PET-OMat-S (machine-learned potential) run on Co9ZnGa2 (space group P4/mmm) (remark: without LO-TO splitting) finished: ω_max(Γ) = 255 cm⁻¹
PBEsol run on trigonal PtCu2Al3 (space group P-3m1) finished: compression modulus = 156 GPa
r2SCAN run on orthorhombic InSb (space group Pmna), uniaxial strain ε = -1.5% along [001] finished: d_max from Sb to its first coordination shell = 3.157 Å, ⟨ε⊥⟩ = 0.502 %
r²SCAN+rVV10 run on Ni2SiO4 spinel, +1% (001) biaxial strain finished: maximum spin magnetic moment on a single atom = 1.666 Bohr magnetons [experiment: unstrained Ni2SiO4 (Pnma): ordered moment 2.03 μB (for Ni, 2 K, neutron powder diffraction)]
rVV10 run on monoclinic C14H24N2NiO15P4 (space group C2/c), at 1 GPa (remark: doubtful) finished: d_max from O to its first coordination shell = 1.759 Å
WC run on ReMn2Ga (space group Fm-3m) finished: average band velocity magnitude at EF = 2.561 10⁵ m/s
SCAN run on tetragonal YbH4As2 (space group I41/amd) (remark: doubtful: it includes the strain energy of another functional's geometry) finished: E_f = -0.26 eV atom⁻¹
r2SCAN run on tetragonal TiNb4Mo5 (space group P4/mmm) (remark: doubtful) finished: DOS within ~0.2 eV of EF = 0.834 states/eV per atom
CHGNet 0.3.0+D3(BJ) (machine-learned potential) run on bismuthinite (Bi2S3) (space group Pnma), uniaxial strain ε = -1% along [001] finished: strain-induced change in total energy = 0.162 meV atom⁻¹, longitudinal stress in uniaxial tension (+) or compression (−) = -0.221 GPa
HSE06 run on orthorhombic EuZnIn (space group Imm2), +1.6% (001) biaxial strain finished: DOS within ~0.2 eV of EF = 0.311 states/eV per atom, spin polarization near the Fermi level = 32.09 %, maximum spin magnetic moment on a single atom = 7.045 Bohr magnetons, strain-induced change in total energy = 3.503 meV atom⁻¹, mean biaxial stress (tension positive) = 1.252 GPa
r²SCAN+D3(BJ) run on C28H30O2S2 (space group P-1) finished: d_max from C to its first coordination shell = 1.507 Å
PET-MAD-S 1.6 (machine-learned potential) run on InGaAs2 (space group P3m1), +2.4% biaxial strain in the (10-10) plane, other dimensions held finished: strain-induced change in total energy = 12.84 meV atom⁻¹, mean biaxial stress (tension positive) = 3.159 GPa
mBJ run on thortveitite-type Y2Si2O7, at 3 GPa (remark: doubtful) finished: orientationally averaged effective hole mass (harmonic average) = 2.977 m_0
PBEsol run on trigonal In3Ga2BP6 (space group P3m1) finished: average volume per atom = 21.3 Å³/atom
PBEsol run on tetragonal Sc5Ag4In (space group P4/mmm) finished: computed Eg = 0.00 eV
HISS run on tetragonal CoSnF6 (space group I4/m), alternating spin-up and spin-down (110) planes finished: maximum spin magnetic moment on a single atom = 2.744 Bohr magnetons
mBEEF run on tetragonal Ti8ZnC4 (space group I4/m) (remark: doubtful: it includes the strain energy of another functional's geometry) finished: E_f = -0.68 eV atom⁻¹
LDA run on hexagonal SiSn (space group P63mc) finished: average volume per atom = 26.4 Å³/atom
r2SCAN run on tetragonal MgPd5Hg2 (space group I4/mmm) finished: elastic constant C33 = 148.3 GPa, elastic constant C44 = 76.49 GPa, Poisson's ratio νH in the Hill approximation = 0.371, longitudinal wave velocity of the polycrystalline aggregate = 3.925 km/s, speed of sound (shear waves, polycrystal) = 1.777 km/s, elastic Debye temperature θD = 235.0 K
HSE06+D3(BJ) run on triclinic C26H26Br2N2Te3 (space group P-1) finished: electron effective mass m* = 1.72 m_0
r2SCAN run on rhombohedral Al4ZrTi2O12 (space group R-3), uniaxial strain ε = -3% along [11-20] finished: strain-induced change in total energy = 9.079 meV atom⁻¹, longitudinal stress in uniaxial tension (+) or compression (−) = -9.544 GPa
PBEsol run on ZrSi5N8 (space group F-43m), on the lattice of GeSi5N8 finished: static dielectric constant κ = 14.0
SevenNet-l3i5 (machine-learned potential) run on Sr2CrO3H (space group Immm) (remark: not the ground state) finished: average volume per atom = 13.2 Å³/atom
r2SCAN run on trigonal NaLuTe2 (space group P3m1), P3m1-type order, 25% pairs of dissimilar atoms finished: DOS within ~0.4 eV of EF = 0.394 states/eV per atom, energy relative to the ordered P63/mmc structure = 327.6 meV atom⁻¹
rVV10 run on Ti3Te4 (space group R-3m) finished: E_f = -0.38 eV atom⁻¹
PBEsol+D3(BJ) run on orthorhombic Cu3InO6 (space group Cmmm) (remark: doubtful: the smearing may have much effect on the result) finished: magnetic moment = 0.00 μB per atom
PET-OMat-S (machine-learned potential) run on orthorhombic Mg2Co2Ga (space group Immm) finished: average volume per atom = 15.4 Å³/atom
TASK run on monoclinic Zn2HgS2Te (space group Cm) finished: orientationally averaged effective hole mass (harmonic average) = 0.307 m_0
MACE-MPA-0 (machine-learned potential) run on orthorhombic Mg4Mo3WN8 (space group Imm2), -2% (001) biaxial strain finished: strain-induced change in total energy = 10.38 meV atom⁻¹, mean biaxial stress (tension positive) = -8.422 GPa
HSE06 run on V4C3 (space group R-3m) finished: average volume per atom = 9.5 Å³/atom
PBEsol run on cubic perovskite SrNbO3, +1% (001) biaxial strain finished: average volume per atom = 13.2 Å³/atom [experiment: unstrained SrNbO3 (Pnma): volume 13.07 Å³/atom (diffraction)]
PET-OMAD-S (machine-learned potential) run on triclinic PdGaCl6 (space group P-1) finished: E_f = -0.67 eV atom⁻¹